Q: What does DFT-PBE give for the vanadium sulfide V<sub>2</sub>S<sub>5</sub> in P2/m, #10 (at 1.5 GPa)?
A: The D(E) averaged from about 0.2 eV below to about 0.2 eV above E<sub>F</sub> is 0.517 states/eV per atom, the spin polarisation in the vicinity of the Fermi level is 16.30 %, the maximum local spin moment is 0.599 μB and the ΔH relative to Cmmm is 0.000 meV/atom.

Task: estimate the DFT-PBE result for Ag<sub>2</sub>PdP<sub>2</sub>O<sub>7</sub> in C2/c, #15.
Answer: volume 14 Å3/atom
Experiment gives it a volume of 13.71 Å³/atom (293 K, diffraction).

Task: estimate the DFT-r2SCAN result for intermetallic W<sub>3</sub>Ta<sub>3</sub>PtAg in Pmmm, #47 (-2.25% biaxial strain in the (001) plane, other dimensions held) (remark: doubtful).
Answer: strain energy per atom 31.17 meV/atom

Q: What does PET-OMat-S (machine-learned potential) give for intermetallic Fe<sub>3</sub>CoPdAu in Amm2, #38?
A: The formation energy is 0.0 eV atom⁻¹.

Q: What does AM05 give for Sr2NbTiO6 in P4/mmm (+1.6% uniaxial strain along [001])?
A: The calculated electronic band gap is 0.0 eV.

Q: What does rev-vdW-DF2 give for ordered GeTe<sub>0.5</sub>Se<sub>0.5</sub> in P4/mmm, #123?
A: The formation energy is -0.1 eV atom⁻¹.

Q: What does PBE+D3(BJ) give for monoclinic Mo2Se6Te2TiW in Cm (+1% biaxial strain in the (100) plane)?
A: The largest W–ligand distance in the first coordination shell is 2.735 Å and the lattice strain Δd/d<sub>0</sub> of the (100) planes is -0.456 %.

Task: estimate the DFT (LDA) result for the tantalum niobium germanide Ta<sub>2</sub>NbGe<sub>3</sub> in P-3m1, #164.
Answer: calculated electronic band gap 0.0 eV

Task: estimate the PET-OMAD-S (machine-learned potential) result for ordered Hf<sub>0.4</sub>Zr<sub>0.6</sub>N in R-3m, #166 (+1% uniaxial strain along [010]).
Answer: volume 12 Å3/atom

Q: What does revPBE give for the cesium indium aluminum hydride Cs<sub>2</sub>InAlH<sub>6</sub> in Fm-3m, #225?
A: The volume is 18 Å3/atom.

Q: What does PW91 give for GaAlSbBi in P3m1?
A: The B<sub>0</sub> is 42 GPa.

Task: estimate the DFT-PBE result for the magnesium zinc oxide Mg<sub>4</sub>Zn<sub>3</sub>O<sub>7</sub> in R3m, #160 (+1% biaxial strain in the (0001) plane).
Answer: strain energy per atom 2.244 meV/atom and mean in-plane normal stress in the tension-positive convention 3.439 GPa

Q: What does DFT-r2SCAN give for the thallium indium sulfide TlInS<sub>2</sub> in I4/mcm, #140 (on the lattice of TlInSe2)?
A: The mean distance to the closest neighbouring atom is 2.754 Å and the mean bond length between the S site and its 2 nearest neighbours is 2.521 Å.

Task: estimate the PBE+D3(BJ) result for SnTiS<sub>2</sub>Te<sub>2</sub> in Pm, #6 (on the lattice of SnGeS2Te2).
Answer: D(E) averaged from about 0.2 eV below to about 0.2 eV above E<sub>F</sub> 0.465 states/eV per atom

Task: estimate the MACE-MPA-0 (machine-learned potential) result for LaBiAl2O6 in I-42m (+2.4% biaxial strain in the (001) plane).
Answer: strain energy per atom 10.32 meV/atom and mean in-plane normal stress in the tension-positive convention 5.914 GPa

Task: estimate the Vashishta (force field) result for zinc-blende InP (-3% uniaxial strain along [110]).
Answer: volume 25 Å3/atom
In the lab, unstrained InP (F-43m) shows a volume of 25.03 Å³/atom (diffraction).